Crystal & Symmetry & System & experimental value & Method & Remark & Result \\
\hline
HfO$_{4}$Si & F-43m, cubic & point defect V$_{Hf}^{0}$, 24 atoms/cell & undoped HfO4Si (amorphous): band gap = 6.0 eV & HSE06@PBE & doubtful & calculated widest gap near the Fermi level 3.008 eV \\
CHfZr & Pmn2$_{1}$, orthorhombic & point defect Ti$_{Hf}$, 1-in-8 replacement & - & PET-OMat-S (machine-learned potential) & - & substitution energy 0.22 eV \\
MnFe3 & R-3m & (11-20) surface, 7.2 Å film & - & PBEsol & doubtful & surface energy 3.52 J/m² \\
CrCuS$_{2}$ & R3m, rhombohedral & point defect Cl$_{S}$ (6-fold site), 1-in-14 replacement & CrCuS2 (R3m): band gap = 0.83 eV (nanostructure, UV-vis-NIR absorption) & PBE & doubtful: the moment doesn't fit the electron count, so bands are partly filled on this k-mesh & calculated widest gap near the Fermi level 0.473 eV; calculated gap between filled and empty levels 0.000 eV \\
Li$_{4}$O$_{4}$Si & Cmcm, orthorhombic & - & - & MACE-MPA-0 (machine-learned potential) & - & elastic Debye temperature 750.4 K \\
YScN2 & P4/mmm & (110) surface, 11.7 Å film & - & PBE & - & electron affinity 3.15 eV \\
rammelsbergite (As$_{2}$Ni) & - & (010) surface, 8.6 Å slab & - & PBEsol & - & surface energy 1.14 J/m² \\
InTe & R3m, rhombohedral & - & InTe (tetragonal TlSe-type, I4/mcm): band gap = 0.4 eV (77 K, scanning tunnelling spectroscopy) & r2SCAN+D3(BJ) & - & calculated band gap 0.53 eV \\
fluorite-type CoSi2 & Fm-3m & (111) surface, 9.2 Å film & - & LDA & - & density of states within about 0.2 eV of the Fermi level 0.670 states/eV per atom \\
MoRu & P-6m2, hexagonal & - & - & PBEsol & - & volume 14.3 Å³ per atom \\
AlIn$_{2}$N$_{5}$Sc$_{2}$ & R3m, rhombohedral & point defect V$_{In}^{0}$ (site 2 of 2), relative to the pure elements, supercell of 40 atoms & - & PBE & doubtful: it includes the strain energy of another functional's geometry & defect formation energy 3.87 eV \\
Cu & Fm-3m & - & volume = 11.58 Å³/atom (diffraction) & EAM (force field) & - & volume 11.8 Å³ per atom \\
NbRu$_{2}$Ti & - & (110)-oriented slab, roughly 9 Å in thickness, outermost Ru sites occupied by Pt & - & r2SCAN & doubtful & density of states within about 0.2 eV of the Fermi level 0.810 states/eV per atom \\
Ti3Mo2WSe12 & P-62m & - & - & LDA & doubtful: it includes the strain energy of another functional's geometry & energy of formation -0.83 eV per atom \\
TiRuO4 & Cmmm & (010) surface, 9.9 Å film & - & PBEsol & doubtful & surface energy 0.75 J/m² \\
rutile F$_{2}$Zn & - & point defect V$_{F}^{0}$, F-rich environment, 24 atoms per supercell & - & SevenNet-l3i5 (machine-learned potential) & - & defect formation energy 4.62 eV \\
AlAsB$_{2}$Sb$_{2}$ & P3m1, trigonal & (11-20) surface, 5.7 Å slab & - & HSE06+D3(BJ) & doubtful: the run may have ended in a false, metastable or unconverged electronic or spin state & work function 5.38 eV \\
N$_{5}$Nb$_{4}$ & I4/m, tetragonal & (001) surface, 4.3 Å slab & - & PBE & - & surface energy 1.16 J/m² \\
BiISe & Pnma, orthorhombic & (010) surface, 6.3 Å slab & BiISe (Pnma): ionisation energy = 6.3 eV (approximate; BiOI contamination observed on sample surface) & PBE+D3(BJ) & - & ionization potential 5.51 eV \\
PbS$_{2}$Zn & Cm, monoclinic & (010) surface, 3.7 Å slab & - & PBE & doubtful: it includes the strain energy of another functional's geometry & surface energy 0.10 J/m² \\
wurtzite InN & P63mc & neutral In vacancy, 36-atom cell, In-rich & - & PBEsol & - & defect formation energy 6.56 eV \\
Al$_{4}$AsP$_{2}$Sb & Pmm2, orthorhombic & point defect Si$_{As}$, 1-in-4 replacement & - & PBEsol & - & lattice constant a 3.971 Å; lattice constant b 8.044 Å; lattice constant c 5.766 Å; mean distance from the doped site to its 4 nearest neighbours 2.399 Å; change in volume per atom -0.079 % \\
PdTe2 & Pa-3 & neutral Te vacancy, 24-atom cell, Te-rich & - & PBE & doubtful & defect formation energy 1.45 eV \\
Bi2Te3 & R-3m & sheet, 1 layer & - & r2SCAN+rVV10 & - & cleavage energy 0.29 J/m² \\